DFT results

We ran PET-OMAD-S (machine-learned potential) on Cd<sub>2</sub>BeS<sub>2</sub>Se in Imm2, #44 (remark: without LO-TO splitting) and found that its maximum zone-center phonon frequency (no LO-TO splitting) is 501 cm-1. We ran MACE-MPA-0+D3(BJ) (machine-learned potential) on monoclinic yttrium(III) oxide in C2/m, #12 and found that its energy difference ΔE with respect to the P-3m1 phase is -14.32 meV per atom. Experiment gives CsCl (Pm-3m) a melting point of 914.9 K. We ran r²SCAN on α-caesium chloride and found that its m.p. is 734.3 K. We ran r²SCAN on Cs2AgSbCl6 double perovskite in Fm-3m (+1.5% biaxial strain in the (001) plane) and found that its calculated E<sub>gap</sub> is 1.42 eV. We ran MS2 on cubic perovskite lead metastannate in Pm-3m, #221 (under an applied pressure of 6 GPa) and found that its electron effective mass m* is 0.27 mₑ. When Zr4Co4Sb3As in P-43m is calculated with GGA-PBE, the enthalpy of formation is -0.77 eV atom⁻¹. When tetragonal hafnium dioxide (under +3% shear between [001] and [100]) is calculated with PET-OMat-S (machine-learned potential), the strain-induced change in total energy is 0.333 meV per atom and the shear stress is 0.305 GPa. When Hf5Ge3 in P63/mcm (-0.5% biaxial strain in the (10-10) plane) is calculated with AM05, the mean density of states in a window of roughly ±0.4 eV centred on E<sub>F</sub> is 0.486 states/eV per atom. We ran PET-OMAD-S (machine-learned potential) on ordered Zr<sub>0.5</sub>Ti<sub>0.5</sub>Si in Pmm2, #25 (remark: doubtful) and found that its lowest ω<sub>opt</sub>(Γ) (< 0 if imaginary) is 94.34 cm-1. When Fe2CoPt in Immm is calculated with EAM (force field), the lowest ω<sub>opt</sub>(Γ) (< 0 if imaginary) is 94.00 cm-1. We ran GGA-PBE on MgZn5O6 in P3m1 (+2% biaxial strain in the (0001) plane) and found that its length of lattice vector a is 3.357 angstrom, its c-axis length is 15.51 angstrom, its crystallographic density D<sub>x</sub> is 4.906 g/cm3, its average nearest-neighbor distance ⟨d<sub>NN</sub>⟩ is 2.017 angstrom, its distance from oxygen to the closest atom in its first coordination shell is 2.006 angstrom and its longest O–neighbour distance in the first coordination sphere is 2.027 angstrom. We ran rigid-ion Morse (force field) on MgCoO2 in Pmmm and found that its Voigt–Reuss–Hill shear modulus is 97.87 GPa and its Young's modulus (Voigt–Reuss–Hill average) is 244.9 GPa. When Cs<sub>4</sub>TlNbBr<sub>12</sub> in R-3m, #166 is calculated with LDA (remark: doubtful: it includes the strain energy of another functional's geometry), the enthalpy of formation is -1.50 eV atom⁻¹. When silver indium oxide in R-3m, #166 (under an applied pressure of 20 GPa) is calculated with PET-OMAD-S (machine-learned potential), the volume per atom is 11.6 A^3/atom. When YGa2AlN4 in Pm (-2.4% biaxial strain in the (001) plane) is calculated with PET-OMat-S (machine-learned potential), the strain-induced change in total energy is 11.83 meV per atom and the ⟨σ<sub>∥</sub>⟩ (tension positive) is -6.106 GPa. When BeY<sub>2</sub>P<sub>2</sub>S in P-6m2, #187 is calculated with revTPSS, the hole eff. mass (directional harmonic avg.) is 0.482 mₑ. Measurements on SiO2 (P3121) find a volume of 12.58 Å³/atom (diffraction). When silicon(IV) oxide in I4/mmm, #139 is calculated with BKS (force field), the volume per atom is 17.5 A^3/atom. When Ta<sub>2</sub>ZrC<sub>3</sub> in I4/mmm, #139 is calculated with GGA-PBEsol, the enthalpy of formation is -0.76 eV atom⁻¹. When ordered K$_{0.5}$Li$_{0.5}$HTe in No. 6 is calculated with MACE-MPA-0 (machine-learned potential), the volume per atom is 28.9 A^3/atom. In the lab, RbAgO (I4/mmm) shows a volume of 23.74 Å³/atom (diffraction). We ran r²SCAN on RbAgO in I4/mmm, #139 (initial space group I-4m2) and found that its volume per atom is 24.4 A^3/atom. We ran MACE-MPA-0 (machine-learned potential) on EuPdAgAs<sub>2</sub> in P4/nmm, #129 (remark: without LO-TO splitting) and found that its maximum zone-center phonon frequency (no LO-TO splitting) is 196 cm-1. Measurements on unstrained BaS (NaCl structure, Fm-3m) find a smallest direct gap of 3.94 eV (2 K, at X). We ran r²SCAN on rock-salt barium monosulfide in Fm-3m, #225 (under uniaxial strain of -2% in the [001] direction) and found that its calculated E<sub>g</sub>^dir is 2.530 eV. We ran GGA-PBE on CoRhNiAl<sub>3</sub> in P4mm, #99 and found that its magnetization M is 0.08 μB per atom. When CuAu-I ordered InGaAs2 in P-4m2 is calculated with GGA-PBEsol, the volume per atom is 25.4 A^3/atom. When TiV<sub>3</sub>O<sub>8</sub> in Cm, #8 ((001) in-plane biaxial strain of -2.4%) is calculated with rSCAN, the magnetization M is 0.25 μB per atom. We ran GGA-PBE on HfZrSi2 in P21/m (+0.5% biaxial strain in the (001) plane) and found that its longest Zr–neighbour distance in the first coordination sphere is 2.911 angstrom and its strain along the (001) plane normal is -0.400 %. When CrCo<sub>3</sub> in R-3m, #166 is calculated with MEAM (force field), the lowest ω<sub>opt</sub>(Γ) (< 0 if imaginary) is 63.59 cm-1. We ran LDA on TiTaO<sub>4</sub> in P-42<sub>1</sub>m, #113 ((001) in-plane biaxial strain of -2.25%) and found that its mean density of states in a window of roughly ±0.4 eV centred on E<sub>F</sub> is 0.527 states/eV per atom, its spin polarisation of the electronic states near the Fermi level is 50.23 % and its maximum local spin moment is 0.700 Bohr magnetons. We ran PET-OMat-S (machine-learned potential) on NiCd<sub>3</sub> in Pm-3m, #221 (lattice parameters set to PdCd<sub>3</sub> values) and found that its Voigt–Reuss–Hill shear modulus is 10.65 GPa, its Young's modulus (Voigt–Reuss–Hill average) is 30.13 GPa, its elastic stiffness c11 is 62.70 GPa, its elastic stiffness c12 is 56.68 GPa, its elastic stiffness c44 is 23.01 GPa and its Hill-averaged Poisson ratio is 0.414. We ran r²SCAN on V2GeSi3 in C2 and found that its volume per atom is 13.0 A^3/atom. When α-zirconium monosilicide ((001) in-plane biaxial strain of -1.6%) is calculated with GGA-PBEsol, the longest Si–neighbour distance in the first coordination sphere is 2.884 angstrom and the strain along the (001) plane normal is 0.826 %. When ThRh<sub>2</sub> in P6<sub>3</sub>/mmc, #194 (under an applied pressure of 1.5 GPa) is calculated with r²SCAN, the lowest ω<sub>opt</sub>(Γ) (< 0 if imaginary) is 62.06 cm-1.